Simulation summary

ordered Ga₀.₆Al₀.₄Sb in #44 by GGA-PBE (remark: doubtful: the gap is so narrow that the bands may be inverted) => hole mass (harmonic mean over directions) 0.053 m_e
InSbSeTe₂ in #160, two-dimensional (2D) nanosheet, 1 layer by revPBE+D3 (remark: doubtful) => ionization energy 5.2 eV
VO₂(R), (001)-oriented surface, 5.6 Å film by LDA => density of states within about 0.2 eV of the Fermi level 0.506 states/eV per atom, spin polarisation near the Fermi level 80.02 %, largest spin moment on one atom 1.193 μB
WGeSi(100) in #107, 8.1 Å film by GGA-PBEsol => surface energy 2.5 J/m2
ordered MoS₀.₅Te₁.₅ in #156, neutral S monovacancy (V(S)), 24-atom cell, from the pure elements by MACE-MPA-0 (machine-learned potential) (remark: doubtful: it includes the strain energy of another functional's geometry) => formation energy 2.9 eV
CuI in #156, two-dimensional (2D) nanosheet, 1 layer by PBE+D3 => cleavage energy 0.3 J/m2
NiAs-type MnTe by PET-OMat-S (machine-learned potential) (remark: not the ground state) => volume 23 Å³/atom; vs lab value: volume 26.62 Å³/atom (diffraction)
MnSn₂(101) in #140, 4.1 Å film by GGA-PBE => work function 4.3 eV